TaNbSi (tantalum niobium silicide) (space group P3m1) | DFT-r2SCAN | resistivity at 300 K 20.9 μΩ cm
AlB2-type NbB2, under biaxial strain of +2% in the (11-20) plane | DFT-PBEsol | resistivity at 300 K 10.2 μΩ cm [observed: unstrained NbB2 (C32, hexagonal, P6/mmm): resistivity = 12 μΩ cm]
fcc Ag, at 10 gigapascals | DFT-r2SCAN | resistivity at 300 K 1.3 μΩ cm [observed: Ag (Fm-3m) at ambient pressure: resistivity = 1.6 μΩ cm (300 K)]
fluorite-type CoSi2 | DFT-r2SCAN | resistivity at 300 K 8.9 μΩ cm [observed: resistivity = 15 μΩ cm (single crystal, 298 K, high residual resistivity from defects)]
NiAl intermetallic (space group R-3m) | DFT-PBEsol | resistivity at 300 K 5.3 μΩ cm [observed: NiAl (Pm-3m): resistivity = 9.8 μΩ cm (295 K)]
rock-salt LaTe | DFT-PBEsol (remark: doubtful) | resistivity at 300 K 24.0 μΩ cm [observed: resistivity = 50 μΩ cm (NaCl type)]
C15 ZrMo2 (space group Fd-3m), at 10 GPa | DFT-r2SCAN | resistivity at 300 K 11.6 μΩ cm
HfMoCO (space group P3m1) | DFT-PBEsol | resistivity at 300 K 60.7 μΩ cm